Compound  Symmetry  Case  Functional  Remark  Result  experiment
Ca3In2Al  P4/mmm  -  PET-MAD-S 1.6 (machine-learned potential)  -  second-order elastic constant C44 42.08 GPa; VRH Poisson's ratio 0.238  -
Sc4PdAu3Ag4  Imm2  -  LAK  doubtful: it includes the strain energy of another functional's geometry  formation energy referenced to the I4mm phases of ScAuAg and ScPdAg -3.573 meV/atom  -
Ge7C9  P3m1  -  PET-OMat-S (machine-learned potential)  -  heat of formation 0.66 eV/atom  -
Zr6ScGa2P3  C2/m  -  r2SCAN  -  average volume per atom 20.4 Å³/atom  -
InGa2AlSb4  I-42m  -  SevenNet-0 (machine-learned potential)  -  average volume per atom 31.7 Å³/atom  -
YLuO3  Pnma  +3% biaxial strain in the (001) plane  r2SCAN  -  unit-cell parameter a 6.030 Å; cell length b 8.502 Å; unit-cell edge length c 5.439 Å; volumetric mass density 7.429 g/cc; avg. NN distance rNN 2.198 Å; shortest Y–X distance (X in the first shell) 2.226 Å  -
Cu2B2STe2Se  C2  -  r2SCAN  -  average volume per atom 18.4 Å³/atom  -
Cd4BrCl7  Pm  -  r2SCAN+D4  -  heat of formation -1.39 eV/atom  -
GeO2  C2/m  -  rigid-ion Morse (force field)  -  average volume per atom 9.9 Å³/atom  GeO2 (P42/mnm): volume = 9.23 Å³/atom (diffraction)
Cd2Hg4Se5S  Cm  -  Stillinger-Weber (force field)  -  average volume per atom 27.5 Å³/atom  -
Sr2N2Cl  C2/c  -  r2SCAN-L  -  average DOS within approximately ±0.2 eV of the Fermi level 0.437 states/eV per atom  -
BaSiS3  C2/m  -  r2SCAN  -  calculated direct band gap 3.510 eV  -
Lu4Se3S3  Pmc21  -  r2SCAN  -  heat of formation -2.13 eV/atom  -
Hf3InB  Pm-3m  -  PET-MAD-S 1.6 (machine-learned potential)  without LO-TO splitting  highest-frequency Γ mode without LO–TO splitting 560 cm⁻¹  -
In2SnTe2S3  P1  -  B1WC  doubtful: it includes the strain energy of another functional's geometry  formation energy referenced to the P1 phases of In2SnS5 and In2SnTe5 19.74 meV/atom  -
YPSe4  P-1  P = 0.5 GPa  HSE06+D3  -  calculated VBM–CBM gap 2.11 eV  -
Sn2PbSi5  P-42m  -  PBEsol  -  heat of formation 0.22 eV/atom  -
Cd3MgS3Te  P3m1  -  HISS  -  calculated direct band gap 1.376 eV; reciprocal of the direction-averaged inverse hole effective mass 0.351 mₑ  -
TiSe2  P63mc  under biaxial strain of -1.6% in the (0001) plane  optB88-vdW  without LO-TO splitting  highest-frequency Γ mode without LO–TO splitting 309 cm⁻¹  -
ScAgSe2  R3m  +3% uniaxial deformation along [0001]  PBEsol  doubtful  static dielectric constant κ 20.4  -
NiAu2Cu  Pmmm  -  HSE06  -  polycrystalline transverse sound velocity 1.724 km s⁻¹; Debye temperature derived from elastic moduli 238.1 K  -
Pb3MgSe2Te2  R3m  lattice parameters set to Pb3CdSe2Te2 values  RS-DDH  -  calculated VBM–CBM gap 0.98 eV  -
YAgOS  R-3m  -  GAM  -  average volume per atom 18.4 Å³/atom  -
InSbS3  Cmc21  -  LDA  -  heat of formation -0.61 eV/atom  -
BAl2P2As  P3m1  -  PET-MAD-S 1.6+D3(BJ) (machine-learned potential)  -  incompressibility 92 GPa  -
Au2InGaO4  Pnnm  -  PBEsol  -  Hill shear modulus 44.96 GPa; Young's modulus (Voigt–Reuss–Hill average) 122.8 GPa; VRH Poisson's ratio 0.365; polycrystalline longitudinal sound velocity 4.586 km s⁻¹; polycrystalline transverse sound velocity 2.111 km s⁻¹; Debye temperature derived from elastic moduli 299.5 K  -
ZrCu2Ni2Ga  Imm2  (001) biaxial strain, ε∥ = +1%, ε⊥ = 0  r2SCAN  -  lowest zone-center optical phonon frequency (negative if imaginary) 67.73 cm⁻¹  -
In3Al2PSb4  R3m  +2% biaxial strain in the (0001) plane  r2SCAN  without LO-TO splitting  highest-frequency Γ mode without LO–TO splitting 413 cm⁻¹  -
TaNiAl  P-6m2  on the lattice of TaNiGa  r2SCAN  -  average DOS within approximately ±0.2 eV of the Fermi level 0.604 states/eV per atom; average electron speed at the Fermi level 2.668 10⁵ m/s; spin polarisation near the Fermi level -34.00 %; maximum local spin moment 0.237 μ_B  -
Hf2CoN  Cmcm  -2.4% uniaxial deformation along [010]  r2SCAN+rVV10  -  average DOS within approximately ±0.2 eV of the Fermi level 0.611 states/eV per atom; E_strain 6.425 meV/atom; uniaxial stress (+ tensile, − compressive) -6.335 GPa  -
Ti3Au2Ga  P4/mmm  -  r2SCAN  -  average volume per atom 16.3 Å³/atom  -
Nb2PtAu  Cmmm  -  PBEsol  without LO-TO splitting  highest-frequency Γ mode without LO–TO splitting 233 cm⁻¹  -